| Formula | Space group | Method | Heat of formation [eV/atom] | lab value |
|---|---|---|---|---|
| ordered MgSnAs0.5P1.5 | C2 | r2SCAN+rVV10 | -0.4 | - |
| Nb5Se4 | I4/m | r²SCAN | -0.8 | - |
| vasilite (Pd16S7) | - | r²SCAN | -0.3 | formation enthalpy = -579 kJ/mol (give or take 0.016, at 298 K, by high-temperature mixing calorimetry) |
| V2Sr3O6 | P-1 | r2SCAN+U | -2.9 | - |
| VAg5S4F2 | Amm2 | r²SCAN | -0.7 | - |
| SnCu2Se2S | Cmc2_1 | r²SCAN | -0.3 | - |
| Ba6TeSe3S2 | C2/m | r2SCAN+rVV10 | -2.3 | - |
| Ru2MgO6 | P321 | r²SCAN | -1.5 | - |
| Ba2Cu2AlF11 | P32 | r²SCAN | -3.3 | - |
| BaSr2Ti2O7 | I4/mmm | r²SCAN | -3.4 | - |
| ZnBiO2F | P4mm | r2SCAN+rVV10 | -1.8 | - |
| GaRhTiMg | F-43m | r²SCAN | -0.6 | - |
| TiAg4S4 | I-42m | r²SCAN | -0.6 | - |
| RbCrF5 | Pmc21 | r2SCAN+U | -2.9 | - |
| ordered Zr0.5Ti0.5Se2 | P2/m | r2SCAN+rVV10 | -1.4 | - |
| MoY2O5 | Pnma | r2SCAN+U | -3.2 | - |
| Ba2PCl | R-3m | r2SCAN+rVV10 | -2.0 | - |
| V2Ca2SrO8 | R-3 | r²SCAN | -3.1 | - |
| BaCo4InO7 | P1 | r2SCAN+U | -1.7 | - |
| Sr4OBr6 | P63mc | r2SCAN+rVV10 | -2.6 | - |
| MgZnSeS | P3m1 | r²SCAN | -1.2 | - |
| Sr2PdTiO6 | I4/m | r²SCAN | -2.5 | - |
| WCuBa2O6 | I4/mmm | r²SCAN | -2.5 | - |
| Y4Na5Si4O16F | I-4 | r²SCAN | -3.2 | - |
| BiCuF6 | R-3 | r²SCAN | -2.1 | - |
| LaTe3 (lanthanum tritelluride) | Cmcm | r2SCAN+rVV10 | -1.3 | - |
| CsZn4B3O9 | P2/c | r²SCAN | -2.1 | - |
| rutile CrO2 | P42/mnm | r²SCAN | -2.2 | formation enthalpy = -582 kJ/mol (298 K) |
| NiBi2O6 | Pnnm | r2SCAN+U | -1.0 | - |
| CrFeCoO4 | Imma | r2SCAN+U | -1.8 | - |
| Cu2MnSiSe4 | Pmn21 | r²SCAN | -0.5 | - |
| SrCrF5 | C2/c | r2SCAN+U | -3.6 | - |